Simulation summary

When monoclinic ordered Al1.5Ga0.5SSe2 (Cm, monoclinic) is calculated with r2SCAN meta-GGA, the V/N is 27.4 Å3/atom. We ran DFT-LDA on tetragonal BiCa2Rb2Sb (P4mm, tetragonal) (ε_[100] = +3%, uniaxial) and found that its V/N is 39.2 Å3/atom. We ran r²SCAN-L on Ba2TlTaO6 (Fm-3m) and found that its V/N is 15.1 Å3/atom. When tetragonal Hg2S4SnZn (I-42m, tetragonal) is calculated with DFT (PBEsol), the V/N is 25.1 Å3/atom. We ran SG4 on rhombohedral GaGeSb (R-3m, rhombohedral) and found that its V/N is 26.5 Å3/atom. In the lab, unstrained Co3W (P63/mmc) shows a volume of 11.69 Å³/atom (diffraction). When D019 Co3W (ε_[0001] = -2%, uniaxial) is calculated with DFT (PBEsol), the V/N is 11.0 Å3/atom. When CO2 (Pa-3) is measured, the volume is 14.82 Å³/atom (150 K, diffraction). We ran r2SCAN meta-GGA on alpha-cristobalite-like CO2 (P41212) and found that its V/N is 7.5 Å3/atom. When rhombohedral H6RhY (R-3m, rhombohedral) is calculated with SevenNet-0 (machine-learned potential), the V/N is 8.9 Å3/atom.